Calculated properties

| compound | symmetry | case | functional | remark | result | observed |
|---|---|---|---|---|---|---|
| BeTc5Si2 | #140 | (101) surface | DFT (r2SCAN) | - | work function 4.75 eV | - |
| ordered ScGa0.5Al0.5 | #225 | (331) surface | r2SCAN+rVV10 | - | work function 3.88 eV | - |
| CuBe2AlTe4 | I-4 | - | a fit to the RPA's screening (on r2SCAN's bands) | - | inverse range of the screening 1.20 Å⁻¹ | - |
| PbP | #51 | (001) surface | DFT (r2SCAN) | - | surface energy 0.24 J/m2 | - |
| Zn4B6O13 | #217 | - | DFT (r2SCAN) | - | change of the mean refractive index with pressure -0.51 10⁻³ per GPa; largest stress-optic coefficient 3.46 per TPa; largest acousto-optic figure of merit for longitudinal sound 0.37 10⁻¹⁵ s³/kg; largest Brillouin figure n⁷p²/ρv 1.7 10⁻⁹ m² s/kg | - |
| Cs4HgGa12Sb6P4 | I-43m | - | hybrid DFT (HSE06) | - | density 5.82 g/cm³; energy above competing phases 41 meV/atom | - |
| Mg4Zr13O30 | P-1 | temperature: 300 | Boltzmann equation in PET-MAD, on a structure that the potential relaxed and DFT didn't | - | mean lattice thermal conductivity at 300 K by the Boltzmann equation in a learned potential 1.71 W/(m K); lattice thermal conductivity in its best direction at 300 K by the Boltzmann equation in a learned potential 1.95 W/(m K); lattice thermal conductivity in its worst direction at 300 K by the Boltzmann equation in a learned potential 1.54 W/(m K); ratio of the best direction's lattice thermal conductivity to the worst's at 300 K by the Boltzmann equation in a learned potential 1.27; mean lattice thermal conductivity with one isotope of each element at 300 K by the Boltzmann equation in a learned potential 1.71 W/(m K); mean width of the phonons, as a share of their frequency, at 300 K by the Boltzmann equation in a learned potential 5.57 % | - |
| Sn4RuMg | #140 | - | r2SCAN, for the best-conducting or the mean polarisation | above a zero of ε1 at 0.60 eV that is too damped to count | energy of the lowest plasmon for the best-conducting or the mean polarisation 15.24 eV | - |
| Be4Au3Pd | #229 | - | r2SCAN with the coupling to phonons | - | Sommerfeld coefficient γ in r2SCAN 8.06 mJ/(mol K²) | - |
| InZn2NaTe4 | #121 | wavelength: 470, thickness: 400, diameter: 20, bias: 0.8, gap: HSE06, bands: semilocal | a photodiode's simulation (drift-diffusion, with HSE06's gap and AMSET on r2SCAN's bands) | - | photodiode bandwidth 35.18 GHz; quantum efficiency at 470 nm 100 %; bandwidth-efficiency product 35.13 GHz; saturation current density 5914.5 A/cm² | - |
| AlSiTe | #166 | - | hybrid DFT (HSE06) | - | least vertical distance from the electrons' band to the next, near its edge, in HSE06, up to 5 eV 0.10 eV; limited density-of-states mass of the electrons in HSE06 2.07 mₑ | - |
| Ca4ZnAl2Si3Te2 | P63/mmc | - | hybrid DFT (HSE06) | - | energy of formation -0.84 eV/atom | - |
| AlReHf2 | #225 | - | r2SCAN, intrinsic part, bands filled at 300 K | - | spin Hall conductivity in r2SCAN with the spin along its own flow 0 ħ/e S/cm; spin Hall conductivity in r2SCAN -310 ħ/e S/cm | - |
| SrLa2Se4 | I-42d | gap: G0W0, wavelength: 248, period: 100, width: 30, height: 150 | Meep, on r2SCAN with the gap of G0W0@r2SCAN | - | wire-grid extinction ratio at 248 nm 44.5 dB; wire-grid transmittance at 248 nm 35 % | - |
| Al10BeO16 | #160 | temperature: 300, grain: 20 | hybrid DFT (HSE06) | - | lattice thermal conductivity along c at 300 K by the Boltzmann equation in HSE06 9.96 W/(m K) | - |
| Sn3Pt15Ti2 | #166 | - | DFT (r2SCAN) | - | energy of formation -0.58 eV/atom | - |
| Al11Co13 | #123 | - | DFT (r2SCAN) | - | largest atomic moment 2.24 μB; magnetisation 0.24 T; size of the spin polarisation at Fermi level 4 %; lead of parallel spins over the best other order 8 meV per magnetic atom | - |
| AuBiS2 | #156 | - | HSE06 with spin-orbit coupling | - | share of the conduction edge's spins on one axis in HSE06 50 %; spin splitting at the conduction edge in HSE06 110 meV; band gap with spin-orbit coupling in HSE06 0.19 eV; spin splitting at the valence edge in HSE06 196 meV; linear coefficient of the conduction edge's spin splitting in HSE06 2.23 eV Å; overall share of the conduction edge's spins on one axis in HSE06 50 % | - |
| maricite-type sodium nickel phosphate | - | - | r2SCAN+U | - | net moment 0.00 μB/atom | - |
| LuGdO3 | #161 | - | DFT (r2SCAN) | - | bulk modulus 149 GPa | - |
| ScAu2LuSe4 | #14 | - | r2SCANh | - | energy of formation -1.27 eV/atom | - |
| AgRb3 | #11 | - | anisotropic Eliashberg theory in PBEsol | - | superconducting temperature by anisotropic Eliashberg theory 0.0 K | - |
| Be4Hf3LuGe3Si | #187 | - | r2SCAN, harmonic | - | lowest optical phonon at Γ (negative if imaginary) by r2SCAN 108 cm⁻¹; highest phonon at Γ without the LO shift by r2SCAN 678 cm⁻¹; lowest phonon among the waves that double the cell (negative if imaginary) by r2SCAN 78 cm⁻¹; most imaginary phonon (negative, or 0 if there is none) by r2SCAN 0 cm⁻¹; top of the phonon spectrum by r2SCAN 694 cm⁻¹; mean phonon frequency by r2SCAN 293 cm⁻¹ | - |
| Cd2MgGeTe2Se2 | #156 | - | r2SCAN+rVV10 | - | density 5.28 g/cm³; energy above competing phases 39 meV/atom; cohesive energy 3.03 eV/atom | - |
| Na7CN2 | #123 | - | DFT (r2SCAN) | - | calculated band gap 0.00 eV | - |
| SnNa2GeBr6 | #146 | - | r2SCAN+rVV10, for one domain at 0 K | - | size of the longitudinal piezoelectric coefficient d along c 49.8 pC/N | - |
| Ti10SiO22 | #5 | - | r2SCANh | - | energy of formation -3.30 eV/atom | - |
| titanium silicocarbide | #194 | - | DFT (r2SCAN) | - | volume 12.0 Å³/atom | volume = 11.89 Å³/atom (diffraction) |
| HfTe2O6 | #12 | - | DFT (r2SCAN) | - | volume 15.5 Å³/atom | - |
| HfY7La7BaO24 | #1 | - | DFT (r2SCAN) | - | electronic permittivity 4.25; lowest optical vibration at Γ 55 cm⁻¹; highest vibration at Γ, with the longitudinal shift 656 cm⁻¹; mean frequency of the polar vibrations 96 cm⁻¹ | - |
| TaSnS2 | #166 | - | DFT (r2SCAN) | - | energy of formation -0.82 eV/atom | - |
| Te2Se | #144 | - | r2SCAN+rVV10 | - | density 5.79 g/cm³; cohesive energy 2.57 eV/atom | - |